Calculations on ScGaN2 (R-3m) with HSEsol+SOC yield a theoretical E<sub>g</sub> (direct) of 4.176 eV.
Calculations on Ti<sub>5</sub>SiN<sub>8</sub> (F-43m) (+1% equibiaxial strain in (001)) with mBJ yield a theoretical E<sub>g</sub> (direct) of 1.093 eV.
With GW (G0W0 from PBE), we obtain for elpasolite Cs2NaBiF6 (Fm-3m) a theoretical E<sub>g</sub> (direct) of 7.870 eV.
With PBE+D3(BJ), we obtain for aluminum carbide (R-3m) a theoretical E<sub>g</sub> (direct) of 2.486 eV.
Calculations on Y<sub>2</sub>Sc<sub>3</sub>InN<sub>6</sub> (C2/m) with DFT (LDA) yield a theoretical E<sub>g</sub> (direct) of 1.224 eV.
With GLLB-SC, we obtain for CaCl2-type calcium bromide (+1% axial strain in the [010] direction) a theoretical E<sub>g</sub> (direct) of 8.190 eV.
With DFT (PBEsol), we obtain for Ge<sub>2</sub>SiN<sub>4</sub> (P2<sub>1</sub>/m) (-2% axial strain in the [100] direction) a theoretical E<sub>g</sub> (direct) of 2.869 eV.
Experimentally, SrTiO3 (I4/mcm) has a band gap of 3.26 eV (perovskite, single crystal, 3 K, optical absorption). With hybrid DFT (HSE06), we obtain for tetragonal strontium titanate a theoretical E<sub>g</sub> (direct) of 3.358 eV.
With GW (G0W0 from PBEsol), we obtain for GeSi<sub>7</sub> (Cm) (initial space group Cm) a theoretical E<sub>g</sub> (direct) of 1.359 eV.
With RPBE+D3, we obtain for AlBP<sub>2</sub> (P-4m2) a theoretical E<sub>g</sub> (direct) of 0.835 eV.
Experimentally, AgI (P63mc) has a band gap of 2.8 eV. Calculations on rocksalt silver iodide with HSE06@PBE yield a theoretical E<sub>g</sub> (direct) of 3.209 eV.
With hybrid DFT (HSE06), we obtain for ScSn2NbO6 (P4/mmm) a theoretical E<sub>g</sub> (direct) of 1.919 eV.
With GW (G0W0 from PBE), we obtain for GaAlN<sub>2</sub> (P3m1) (-2.25% [11-20] uniaxial strain, lateral dimensions fixed) a theoretical E<sub>g</sub> (direct) of 4.540 eV.
With DFT (PBE), we obtain for Cu<sub>4</sub>SiCS<sub>6</sub> (C2) a theoretical E<sub>g</sub> (direct) of 0.859 eV.
In the lab, unstrained SiC (cubic, F-43m) shows a smallest direct gap of 6.0 eV (300 K). Calculations on SiC (P3m1) (-1.5% biaxial strain in the (0001) plane) with PBE0@PBE yield a theoretical E<sub>g</sub> (direct) of 4.561 eV.
As measured, Al0.5Ga1.5O3 (alloy, monoclinic beta, C2/m) has a band gap of 5.15 eV (film, XPS energy loss onset). Calculations on AlGa<sub>3</sub>O<sub>6</sub> (R3) (-1.6% equibiaxial strain in (10-10)) with HSE06@PBE yield a theoretical E<sub>g</sub> (direct) of 5.361 eV.
Calculations on LuGaO3 (P3m1) (-3.6% biaxial strain in the (0001) plane) with TASK yield a theoretical E<sub>g</sub> (direct) of 2.311 eV.
Calculations on GaAlAs<sub>2</sub> (Cm) (-1.6% equibiaxial strain in (100)) with HSE06@PBE yield a theoretical E<sub>g</sub> (direct) of 1.719 eV.
Calculations on MgZnSSe (P3m1) (at 6 gigapascals) with HSE06@PBE yield a theoretical E<sub>g</sub> (direct) of 3.303 eV.
Experiment gives CdZnSe2 (alloy, F-43m) a band gap of 2.1 eV (experimental value quoted from Adachi's 2009 compilation). With HSEsol, we obtain for CdZnSe2 (P3m1) a theoretical E<sub>g</sub> (direct) of 1.655 eV.
With GW (G0W0 from PBE), we obtain for YAlO3 (R32) a theoretical E<sub>g</sub> (direct) of 6.084 eV.
Calculations on Li<sub>2</sub>InAlS<sub>4</sub> (I-4) with PBE0@PBE yield a theoretical E<sub>g</sub> (direct) of 4.732 eV.
Experimentally, CuBr (cubic, F-43m) has a band gap of 2.94 eV (300 K, direct). With hybrid DFT (HSE06), we obtain for copper(I) bromide (P6<sub>3</sub>mc) a theoretical E<sub>g</sub> (direct) of 2.257 eV.
With HSE06@PBE, we obtain for Ga<sub>2</sub>AlAs<sub>3</sub> (Imm2) (+3% equibiaxial strain in (001)) a theoretical E<sub>g</sub> (direct) of 1.141 eV.
Experiment gives SiO2 (P42/mnm) an optical gap of 8.75 eV (single crystal, 290 K, optical absorption threshold). Calculations on silica (Ima2) with HSE06@PBE yield a theoretical E<sub>g</sub> (direct) of 7.687 eV.
Measurements on Ga0.5In0.5As (alloy, F-43m) find a band gap of 0.72 eV (polycrystal, 300 K, direct, n = 5e16 to 2.5e18 cm-3, photoconductivity). Calculations on InGaAs<sub>2</sub> (P3m1) (+0.8% equibiaxial strain in (0001)) with PBE0 yield a theoretical E<sub>g</sub> (direct) of 0.369 eV.
In experiments on unstrained NaNbO3 (Pbcm), the smallest direct gap is 4.45 eV (295 K, spectroscopic ellipsometry). Calculations on sodium niobate (Amm2) (-2% axial strain in the [010] direction) with WC yield a theoretical E<sub>g</sub> (direct) of 2.899 eV.
In experiments on Cs2Te (Pnma), the band gap is 3.3 eV. Calculations on Cs2Te (P63/mmc) with B3LYP yield a theoretical E<sub>g</sub> (direct) of 3.156 eV.
With MS2, we obtain for In2AlP3 (I-4m2) a theoretical E<sub>g</sub> (direct) of 1.858 eV.
With HSE06@PBE, we obtain for MgZnSe2 (R3m) (at 4.5 GPa) a theoretical E<sub>g</sub> (direct) of 2.943 eV.
In the lab, BaZrS3 (Pnma) shows a band gap of 1.94 eV (powder). Calculations on BaZrS3 (P63/mmc) with HSE06+D3(BJ) yield a theoretical E<sub>g</sub> (direct) of 0.682 eV.
With DFT (PBEsol), we obtain for Cu4In3ScO8 (C2/m) (on the lattice of Cu4In3AlO8) a theoretical E<sub>g</sub> (direct) of 0.990 eV.